Computed values

r2SCAN predicts that tetragonal CeHO (P4/nmm) has an average atomic basin volume of cerium from Bader analysis of 18.9 Å3, an average atomic basin volume of oxygen from Bader analysis of 15.1 Å3 and an average atomic basin volume of hydrogen from Bader analysis of 10.1 Å3.

r2SCAN+rVV10 gives monoclinic MnTeSe$_{4}$ (C2/m) a μ_Mn of 3.36 μ_B and a μ_Te of 0.03 μ_B.

r2SCAN predicts that orthorhombic Sr-Cu-In compound Sr$_{2}$CuIn$_{3}$ (Fmmm) has a Cu 3d orbital occupancy per atom of 9.8, a barycentre of the filled part of the Cu 3d band referenced to the Fermi energy of -2.55 eV, an In 5s orbital occupancy per atom of 1.4, a barycentre of the filled part of the In 5s band referenced to the Fermi energy of -5.44 eV, an In 5p orbital occupancy per atom of 2.6 and a barycentre of the filled part of the In 5p band referenced to the Fermi energy of -1.78 eV.

r2SCAN predicts that LaMg2InGe (I4mm) has an average partial charge on lanthanum by Bader partitioning of 1.39 e, an average partial charge on magnesium by Bader partitioning of 1.45 e, an average partial charge on indium by Bader partitioning of -2.03 e and an average partial charge on germanium by Bader partitioning of -2.26 e.

HSE06 predicts that triclinic C$_{8}$H$_{12}$CuN$_{6}$O$_{6}$ (P-1) has a max abs(m) in Cu atomic spheres of 0.71 μ_B.

r2SCAN shifted to the HSE06 gap predicts that trigonal TbHoCF$_{2}$ (P3m1) has a static refractive index n(0) of 2.50, a clamped-ion dielectric permittivity ε(∞) of 6.23, a n at 589 nm of 3.21, a long-wavelength Δn of 0.257, a birefringence (λ = 589 nm) of 0.952 and a direct-transition absorption onset at α = 1 × 10⁴ cm⁻¹ of 2.06 eV.

r2SCAN predicts that orthorhombic titanium germanide TiGe (Pnma) has an ε$_{2}$ at 3 eV excluding the intraband (Drude) term of 11 and an ε$_{2}$ at 5 eV excluding the intraband (Drude) term of 14.

r2SCAN+rVV10 predicts that rhombohedral GeSb$_{2}$Te$_{4}$ (R3m) has a Pugh's ratio B/G of 1.49, a speed of sound (longitudinal) of 3.13 km/s, a transverse wave speed c$_{T}$ of 1.86 km/s, an average sound velocity of 2.06 km/s, a θ$_{Debye}$ of 195 K and a minimum lattice thermal conductivity of 0.39 W/mK. Experimentally, GeSb2Te4 (trigonal layered septuple-layer structure with Ge/Sb site disorder, R-3m) has a Debye temperature of 164 K (single crystal, calorimetric, low-temperature heat capacity fit).

r2SCAN gives tetragonal Hf-Zn compound Hf$_{2}$Zn (I4/mcm) an average partial charge on hafnium by Bader partitioning of 0.66 e and an average partial charge on zinc by Bader partitioning of -1.21 e.

r2SCAN gives YPt2Sn (Cmcm) an Y-4d N(E$_{F}$) per eV per Y atom of 0.29, a Pt-5d N(E$_{F}$) per eV per Pt atom of 0.19, a Sn-5s N(E$_{F}$) per eV per Sn atom of 0.043 and a Sn-5p N(E$_{F}$) per eV per Sn atom of 0.34.

r2SCAN predicts that Hf4InAl (C2/m) has an average atomic basin volume of hafnium from Bader analysis of 19.8 Å3, an average atomic basin volume of indium from Bader analysis of 24.6 Å3 and an average atomic basin volume of aluminum from Bader analysis of 21.1 Å3.

r2SCAN predicts that monoclinic copper gold germanide CuAu$_{4}$Ge (C2/m) has an ε$_{2}$ at 3 eV excluding the intraband (Drude) term of 9.8 and an ε$_{2}$ at 5 eV excluding the intraband (Drude) term of 5.6.